DFT results

[r²SCAN] Sn3SiO8 (C2): theoretical band gap = 3.28 eV
[DD-r²SCANH] YAP (yttrium orthoaluminate): theoretical smallest direct gap = 8.663 eV
[PBE0] Tl2BiOF5 (I4mm): theoretical band gap = 4.42 eV
[HSE06] AlInSbBi (Pmm2), -2.4% biaxial strain in the (010) plane: theoretical band gap = 0.25 eV
[vdW-DF-cx] NbIr (P4/mmm): volume = 15.8 Å³/atom; vs experiment: volume = 15.66 Å³/atom (diffraction)
[vdW-DF3-opt2] CaY2SnN (P4/mmm): formation energy = -1.19 eV/atom
[r²SCAN] Sn3Si6C (Imm2), +3% biaxial strain in the (001) plane, other dimensions held: density of states within about 0.2 eV of the Fermi level = 0.143 states/eV per atom, energy relative to the unstrained cell = 21.36 meV/atom, mean in-plane stress, positive in tension = 4.887 GPa
[PET-OMat-S (machine-learned potential)] Pt5GaP (P4/mmm): formation energy = -0.46 eV/atom
[WC] Rb3AuI2 (Immm) (remark: doubtful): mean electron effective mass = 0.71 m_e
[r²SCAN] SrSn4Se5 (Immm), -3% uniaxial strain along [010]: volume = 27.5 Å³/atom
[PET-MAD-S 1.6 (machine-learned potential)] In4Sb3P (Cm): longitudinal speed of sound in a polycrystal = 3.711 km/s, transverse speed of sound in a polycrystal = 1.971 km/s, elastic Debye temperature = 205.6 K
[HSE06] Al3Ga2Sb2As3 (Cm), +1% biaxial strain in the (001) plane, other dimensions held: mean distance to the nearest neighbour = 2.514 Å, shortest distance from Ga to its first shell of neighbours = 2.476 Å, longest distance from Ga to its first shell of neighbours = 2.643 Å